tetragonal NbKRb2O4 (I-42m)
functional: r²SCAN
volume: 23.5 Å³/atom

tetragonal SnCa2GeO6 (I4/m), using the Ca2TiGeO6 cell parameters
functional: TASK
theoretical smallest direct gap: 4.491 eV

33R-SiC, external pressure of 8 GPa
functional: r²SCAN
lattice constant a: 3.044 Å
lattice constant c: 82.15 Å
density: 3.333 g/cm³
mean distance to the nearest neighbour: 1.864 Å
shortest distance from C to its first shell of neighbours: 1.863 Å
longest distance from C to its first shell of neighbours: 1.872 Å
expt.: SiC (33R, R3m) at ambient pressure: a = 3.08, c = 83.1 Å; SiC (hexagonal, P63mc) at ambient pressure: density 3.21 g/cm³ (293 K)

Heusler Ru2MnSb
functional: r²SCAN
density of states within about 0.2 eV of the Fermi level: 0.597 states/eV per atom
mean Fermi velocity: 3.327 10⁵ m/s
spin polarisation near the Fermi level: 88.72 %
largest spin moment on one atom: 3.834 μB
orbital moment of the most magnetic element: 0.024 μB
expt.: ordered moment 4.4 μB (for Mn, neutron diffraction)

tetragonal FeCuBa2O3S (P4/nmm), -3.6% (100) biaxial strain
functional: mBEEF
density of states within about 0.4 eV of the Fermi level: 0.136 states/eV per atom
spin polarisation near the Fermi level: -31.63 %
largest spin moment on one atom: 4.016 μB

monoclinic ZnCd5S2Te4 (Cm)
functional: PBEsol
theoretical band gap: 0.47 eV

InY2Al4N7 (R3m)
functional: PBEsol
formation energy: -1.12 eV/atom

BaAu3Si (P4/nmm)
functional: SevenNet-0 (machine-learned potential)
elastic constant C44: 17.65 GPa
Poisson's ratio (Hill average): 0.383
longitudinal speed of sound in a polycrystal: 2.834 km/s
transverse speed of sound in a polycrystal: 1.235 km/s
elastic Debye temperature: 143.9 K

orthorhombic CrV (Imma)
functional: RPA@r2SCAN
formation energy: -0.06 eV/atom

tetragonal GaSc5Te4 (I4/m), external pressure of 0.5 GPa
functional: LDA
density of states within about 0.2 eV of the Fermi level: 0.528 states/eV per atom

tetragonal TiZrO4 (I41md), external pressure of 6 GPa
functional: revTPSS
mean electron effective mass: 1.14 m_e

orthorhombic MnO3Cl (Cmc21), external pressure of 2 GPa
functional: r2SCAN+D3(BJ)
volume: 15.1 Å³/atom

rhombohedral MoMn2N (R3m), +1% (11-20) biaxial strain
functional: PBEsol+DMFT
largest lasting moment of a d shell in the paramagnet: 1.333 μB
largest instantaneous moment of a d shell: 2.408 μB
mass enhancement of the quasiparticles: 2.226

cubic CoTi (Pm-3m), +2% biaxial (110) strain at constant perpendicular cell length
functional: LDA (VWN)
density of states within about 0.2 eV of the Fermi level: 1.382 states/eV per atom
mean Fermi velocity: 3.147 10⁵ m/s
spin polarisation near the Fermi level: -3.32 %
largest spin moment on one atom: 0.259 μB

monoclinic Cu2Ni (C2/m), external pressure of 16 GPa
functional: HISS
theoretical band gap: 0.00 eV

orthorhombic HfTi3C4 (Cmmm), -2% (001) biaxial strain
functional: HSE06
density of states within about 0.2 eV of the Fermi level: 0.097 states/eV per atom